Computed values

Pb2SSe in P21/m; MACE-MPA-0 (machine-learned potential) (remark: without LO-TO splitting); top optical phonon 217 cm-1
ordered In0.75Ga0.25S in I-42m; DFT (PBE) (remark: without LO-TO splitting); top optical phonon 341 cm-1
HfZr2VO8 in I-42m; PET-OMat-S (machine-learned potential) (remark: without LO-TO splitting); top optical phonon 709 cm-1
ReSTe in P6_3mc; PBE+D3(BJ) (remark: without LO-TO splitting); top optical phonon 379 cm-1
ZnPbS2 in Pmmn; DFT-LDA (remark: without LO-TO splitting); top optical phonon 289 cm-1
ScMg2TaO6 in Fm-3m; DFT (PBE) (remark: without LO-TO splitting); top optical phonon 919 cm-1
FeZn in Pm-3m; DFT (r2SCAN) (remark: doubtful; without LO-TO splitting); top optical phonon 249 cm-1
Na3BiSe4 in I-43m; DFT-LDA (remark: without LO-TO splitting); top optical phonon 211 cm-1
In6PAs2Sb3 in P3m1; PET-OMat-S (machine-learned potential) (remark: without LO-TO splitting); top optical phonon 281 cm-1
GaBN2 in R3m, at 5 GPa; DFT (PBEsol) (remark: without LO-TO splitting); top optical phonon 1087 cm-1
wurtzite zinc telluride; PBE+D3(BJ) (remark: without LO-TO splitting); top optical phonon 187 cm-1; vs experimental value: ZnTe (zinc blende, F-43m): highest zone-centre phonon = 177 cm⁻¹ (single crystal, 300 K, off-resonance Raman)
NiAs-type PtSn in P63/mmc, -1% uniaxial strain along [11-20]; DFT (PBEsol) (remark: without LO-TO splitting); top optical phonon 190 cm-1
wurtzite lithium chloride, +4.5% shear strain between [0001] and [11-20]; PBE+D3 (remark: without LO-TO splitting); top optical phonon 385 cm-1; vs experimental value: LiCl (Fm-3m): highest zone-centre phonon = 201 cm⁻¹ (film, far-infrared transmission)
VSi in Cmmm; AM05 (remark: without LO-TO splitting); top optical phonon 436 cm-1
Al4PN2Sb in P3m1; SevenNet-0 (machine-learned potential) (remark: without LO-TO splitting); top optical phonon 652 cm-1
Pb2HfTiO6 in Pmm2, +0.8% biaxial strain in the (001) plane; DFT (PBE) (remark: without LO-TO splitting); top optical phonon 688 cm-1
cubic dimagnesium stannide; DFT (PBEsol) (remark: without LO-TO splitting); top optical phonon 218 cm-1; vs experimental value: highest zone-centre phonon = 221 cm⁻¹ (antifluorite, ceramic, 300 K, Raman spectroscopy)
BaTiSe3 (barium titanium selenide) in Amm2; SevenNet-l3i5 (machine-learned potential) (remark: without LO-TO splitting); top optical phonon 240 cm-1
BaBSiH in P3m1; PET-OMat-S (machine-learned potential) (remark: without LO-TO splitting); top optical phonon 2028 cm-1
spinel trisilicon tetranitride; MACE-MPA-0 (machine-learned potential) (remark: without LO-TO splitting); top optical phonon 939 cm-1; vs experimental value: Si3N4 (beta, P63/m): highest zone-centre phonon = 1045 cm⁻¹ (ceramic, 300 K, micro-Raman)
CaMgSi (calcium magnesium silicide) in Pnma; DFT (r2SCAN) (remark: without LO-TO splitting); top optical phonon 301 cm-1
lonsdaleite elemental silicon, -0.5% uniaxial strain along [1-100]; PET-OMat-S (machine-learned potential) (remark: without LO-TO splitting); top optical phonon 508 cm-1; vs experimental value: unstrained Si (4-layer polytype, P63/mmc): highest zone-centre phonon = 516 cm⁻¹ (powder, Raman at room temperature)
cubic strontium dichloride; DFT (PBE) (remark: without LO-TO splitting); top optical phonon 171 cm-1
Zn3S2Te in I-4m2; PET-OMAD-S (machine-learned potential) (remark: without LO-TO splitting); top optical phonon 300 cm-1
WRuIrCo in Pmmm, +0.75% uniaxial strain along [100]; optB88-vdW (remark: without LO-TO splitting); top optical phonon 224 cm-1
TiAgAl2 in P4/mmm, at 4.5 GPa; EAM (force field) (remark: doubtful: it relaxed to a cell whose proportions differ from the given one's by over 8%; without LO-TO splitting); top optical phonon 302 cm-1
Pb3ZrTi2O9 in Cmmm; MACE-MPA-0 (machine-learned potential) (remark: without LO-TO splitting); top optical phonon 797 cm-1
BiSbTe2 in P3m1, -3.6% biaxial strain in the (0001) plane, other dimensions held; PBE+D3(BJ) (remark: without LO-TO splitting); top optical phonon 175 cm-1
BaAl2NbO6 in R32; MACE-MPA-0 (machine-learned potential) (remark: without LO-TO splitting); top optical phonon 768 cm-1
Fe2Pt3Ni3 in C2/m; MACE-MPA-0 (machine-learned potential) (remark: without LO-TO splitting); top optical phonon 266 cm-1
ordered Ge0.5Sn2.5N4 in R-3m; PET-MAD-S 1.6 (machine-learned potential) (remark: without LO-TO splitting); top optical phonon 774 cm-1
Co2OSeI2 in P4mm; SevenNet-0 (machine-learned potential) (remark: without LO-TO splitting); top optical phonon 643 cm-1